Simulation summary

crystal; space group; method; result; experiment
GeOTm; R3̄m; DFT (r2SCAN); volume 16.9 Å³/atom; -
MgNNa₄; P4/nmm; DFT (r2SCAN); "density 1.47 g/cm³; energy above competing phases 111 meV/atom; cohesive energy 1.96 eV/atom; states at Fermi level 0.22 per eV per atom"; -
NNbO₃Zr; Pca2₁; hybrid DFT (HSE06); volume 10.7 Å³/atom; -
MgO₆TiW; R3; DFT (r2SCAN); "shear modulus 58 GPa; Young's modulus 151 GPa"; -
Ir₂P; Fm3̄m; DFT (r2SCAN); magnetic moment 0.00 μB/atom; -
FeRhO3; R-3; r2SCAN+U; "shear modulus 79 GPa; Young's modulus 213 GPa"; -
marcasite-type NiSb₂; -; r2SCAN, from the optical spectrum; plasma energy of the free electrons 4.88 eV; -
Al₂HgTe₄; Pc; an optimally tuned hybrid with spin-orbit coupling; theoretical band gap 2.02 eV; -
CuTe; P3̄m1; r2SCAN+D4; magnetic moment 0.00 μB/atom; -
BaO₆PbSi₂(010) slab; Cmcm; DFT (r2SCAN); surface energy 0.66 J/m2; -
Be₂O₄Si; Pc; DFT (r2SCAN); volume 8.7 Å³/atom; Be2O4Si (R-3): volume = 8.82 Å³/atom (diffraction)
CaNiCo2O6; Cmcm; hybrid DFT (HSE06); "lattice thermal conductivity along a at 300 K by the Boltzmann equation in HSE06 50.58 W/(m K); lattice thermal conductivity along b at 300 K by the Boltzmann equation in HSE06 57.55 W/(m K); lattice thermal conductivity along c at 300 K by the Boltzmann equation in HSE06 8.67 W/(m K); free path beyond which half of the heat is carried at 300 K by the Boltzmann equation in HSE06 51.9 nm; mean lattice thermal conductivity with one isotope of each element at 300 K by the Boltzmann equation in HSE06 40.01 W/(m K); share of the heat-carrying phonons' scattering that is by four-phonon collisions at 300 K by the Boltzmann equation in HSE06 6.0 %"; -